| Crystal | Space group | System | Method | Remark | Result | experiment |
|---|---|---|---|---|---|---|
| GaIn2NAs2 | P3m1, trigonal | neutral antisite In on the Ga sublattice (In_{Ga}), periodic cell with 24 atoms | PBE | - | density of states within about 0.4 eV of the Fermi level 0.107 states/eV per atom | - |
| GeSb2Te4 | - | neutral Ge-site vacancy (V_{Ge}) in a sheet, periodic cell with 28 atoms | LDA | - | net spin moment of the cell 0.000 μB; largest spin moment on one atom 0.000 μB | - |
| L12-ordered PtFe3 | - | - | PBEsol | - | lattice constant a 3.667 Å; density 12.22 g/cm³; mean distance to the nearest neighbour 2.593 Å; shortest distance between two atoms 2.593 Å | a = 3.75 Å (L12 cubic, 300 K) |
| WNbTaC3 | Imm2, orthorhombic | (010) slab, d_slab = 8.9 Å | WC | doubtful: it includes the strain energy of another functional's geometry | surface energy 1.77 J/m² | - |
| GaAl3P4 | Pm, monoclinic | - | PBEsol | - | elastic Debye temperature 490.9 K | - |
| wurtzite ZnS | P63mc | P substituting for S, 1 in 18 | PBE | - | substitution energy 2.40 eV | - |
| Cd2LiAg3 | P-3m1, trigonal | - | PBE+D3(BJ) | - | computed band gap 0.00 eV | - |
| PtCs2Cl5F | I4mm, tetragonal | - | r2SCAN | doubtful | hole mass (harmonic mean over directions) 3.553 m_e | - |
| Ge3Si3N8 | P-6 | Al substituting for Ge, 8.33% Al | r²SCAN+rVV10 | doubtful: the moment doesn't fit the electron count, so bands are partly filled on this k-mesh | net spin moment of the cell 0.828 μB; largest spin moment on one atom 0.239 μB | - |
| ZnBeHgCdS4 | Cm, monoclinic | - | PET-OMat-S+D3(BJ) (machine-learned potential) | - | formation energy -0.63 eV per atom | - |
| In4Sb3As | P-43m | - | PBEsol | - | formation energy -0.09 eV per atom | - |
| AuSr2C | - | (001)-oriented film, around 10 Å in thickness | PBE | - | density of states within about 0.2 eV of the Fermi level 0.935 states/eV per atom | - |
| TiGeO4 | Cmmm, orthorhombic | (010) slab, d_slab = 9.8 Å | r2SCAN | - | surface energy 1.30 J/m² | - |
| TiHf3Se8 | - | neutral antisite Se on the Hf sublattice (Se_{Hf}) in a sheet, periodic cell with 36 atoms | PBE | - | height between the outermost atoms 3.192 Å; mean outward shift of the defect site's first shell of neighbours -0.034 Å; largest shift of a host atom 0.058 Å | - |
| SnGe2N4 | P2_1/m, monoclinic | - | PBEsol | - | mean distance from Ge to its 4 nearest neighbours 1.854 Å | - |
| Pb2SSe | R-3m, rhombohedral | neutral antisite Pb on the Se sublattice (Pb_{Se}), periodic cell with 52 atoms | HSE06 | doubtful | net spin moment of the cell 0.000 μB; largest spin moment on one atom 0.000 μB | - |
| BiSbSTe2 | C2/m, monoclinic | 2D slab, 1 ML | PET-OMat-S+D3(BJ) (machine-learned potential) | - | cleavage energy 0.35 J/m² | - |
| Ga2InSbAs2 | P3m1, trigonal | substitutional Cd on the Ga site (Cd_{Ga}) (next to 1 As and 3 Sb), Cd doping level: 12.5% | LDA | - | density of states within about 0.4 eV of the Fermi level 0.122 states/eV per atom | - |
| Bi3Pd2Pt | R-3c, rhombohedral | - | AM05 | - | density of states within about 0.4 eV of the Fermi level 0.505 states/eV per atom | - |
| Ca2SrBaF8 | P2/m, monoclinic | - | PBEsol | - | electron effective mass 0.54 electron masses | - |
| HCdOCl | P6_3mc, hexagonal | (11-20) slab, d_slab = 7.3 Å | LDA | - | electron affinity 4.55 eV | - |
| Zr4CN3 | Pm-3m | neutral Zr vacancy (next to 2 C and 4 N), 32-atom cell, from the pure elements | PBEsol | - | formation energy 5.14 eV | - |
| Al12MoWTi2 | I4/mmm, tetragonal | - | revPBE | - | density of states within about 0.4 eV of the Fermi level 0.334 states/eV per atom | - |
| SnPb4Se2Te3 | Cm, monoclinic | neutral interstitial He (He_{i}), periodic cell with 30 atoms | r2SCAN | - | computed widest gap near the Fermi level 0.573 eV; computed gap between filled and empty levels 0.573 eV | - |